DFT results

LaYAl2O6 in Imm2, neutral Y_La, 60-atom supercell by PBE -> mean radial displacement of the defect's first coordination shell (positive outward) -0.041 angstrom, maximum displacement of a host atom from its unrelaxed position 0.121 angstrom
MoRuN2 in P63/mmc, neutral N vacancy, 32-atom cell, from the pure elements by rSCAN (remark: doubtful: it includes the strain energy of another functional's geometry) -> defect formation energy 0.0 eV
Ga2Al2P3As in Pmm2 by GFN1-xTB (tight binding) -> bulk modulus 61 GPa
PdPt3Ge2Si2 in Pm by PET-OMat-S (machine-learned potential) -> E_form -0.6 eV atom⁻¹
(100)-oriented ordered Hf0.5Zr0.5O2 surface in Pmmn, t_film = 3.5 Å by HSE06@PBE -> E_vac − E_CBM 1.7 eV
AgCu5Sn2 in Pmm2, neutral V_Sn (site 2 of 2), 32-atom supercell by r²SCAN -> density of electronic states g(E) within roughly 0.4 eV on either side of the Fermi level 0.283 states/eV per atom
Cs3BiSbBr9 in P3m1 by AM05 (remark: doubtful: it includes the strain energy of another functional's geometry) -> E_form -1.3 eV atom⁻¹
cubic Laves phase SrPd2 in Fd-3m, neutral N interstitial, 24-atom cell by LDA -> density of electronic states g(E) within roughly 0.4 eV on either side of the Fermi level 0.457 states/eV per atom
(100)-oriented Sr2TiNbO6 surface in I4/m, t_film = 8.5 Å by PBE -> γ_surf 1.1 J m⁻²
zirconium germanate (ZrGeO4) in I4_1/a by PBEsol -> E_form -2.7 eV atom⁻¹
MnP-type zirconium monotelluride in Pnma by PBE -> lattice parameter a 7.414 angstrom, unit cell dimension b 3.802 angstrom, c 7.038 angstrom, mass density 7.327 g/cc, avg. NN distance r_NN 2.893 angstrom, closest atom–atom distance 2.893 angstrom; vs expt.: a = 7.391, b = 3.772, c = 6.943 Å (293 K, diffraction, on the paper's own axes)
AuPt in P4/mmm by AM05 -> density of electronic states g(E) within roughly 0.2 eV on either side of the Fermi level 0.823 states/eV per atom, average electron speed at the Fermi level 5.051 10⁵ m/s
(10-10)-oriented InGaO3 II surface, t_film = 8.6 Å by PBEsol -> γ_surf 1.0 J m⁻²
(110)-oriented Ge2N2O surface in Cmc2_1, t_film = 9.8 Å by PBE0@PBE -> theoretical E_g^dir 4.392 eV
CoAgCu in P21/m by PBE -> E_form 0.3 eV atom⁻¹
(10-10)-oriented TiCrAlC surface in P-3m1, t_film = 5.1 Å by PBEsol (remark: doubtful) -> workfunction 4.4 eV
(010)-oriented ordered Hf0.5Ti0.5Si surface in P2_1/m, t_film = 9.2 Å by r²SCAN -> theoretical E_gap 0.0 eV
wurtzite aluminum nitride in P6_3mc, neutral Al_i, 36-atom simulation cell, Al-rich chemical potentials by PBE (remark: doubtful: it includes the strain energy of another functional's geometry) -> defect formation energy 10.2 eV
löllingite (iron diarsenide), (100) facet, t_film = 13.1 Å by PBEsol -> workfunction 4.8 eV
Ag12In2GaSn in I4/mmm by PBEsol -> density of electronic states g(E) within roughly 0.4 eV on either side of the Fermi level 0.300 states/eV per atom, alloy formation enthalpy from the P4/mmm parent compounds Ag6InSn and Ag6InGa 3.671 meV per atom
nickel (Ni) in Fm-3m by revPBE -> density of electronic states g(E) within roughly 0.4 eV on either side of the Fermi level 1.571 states/eV per atom, spin polarisation of the electronic states near the Fermi level -69.23 %, largest atomic spin magnetic moment 0.624 Bohr magnetons, direction-averaged Drude plasma frequency 6.871 eV, ρ_0λ averaged over transport directions 4.280 10⁻¹⁶ Ω m²; vs expt.: ordered moment = 0.6 μB (fcc, for Ni, 0 K, neutron diffraction), plasma energy = 4.88 eV (Drude fit by eye to infrared optical constants); Ni (Fm-3m): product of resistivity and mean free path = 18.3 10⁻¹⁶ Ω m² (film, 295 K, by Fuchs' model, Fuchs-Sondheimer fit of resistivity against thickness)
aluminum phosphide (AlP), film with its surfaces parallel to the (110) planes, around 10 angstroms thick, outermost phosphorus swapped out for arsenic by HSE06@PBE -> theoretical E_gap 1.5 eV
akimotoite (magnesium metasilicate) in R-3, (10-11) facet, t_film = 7.9 Å by rigid-ion Morse (force field) -> γ_surf 1.7 J m⁻²
Ga4Te2SeS in Cm by PBE+D3(BJ) -> lattice parameter a 16.30 angstrom, unit cell dimension b 3.906 angstrom, c 6.687 angstrom, mass density 5.050 g/cc, avg. NN distance r_NN 2.480 angstrom, β angle of the conventional unit cell 94.90 degrees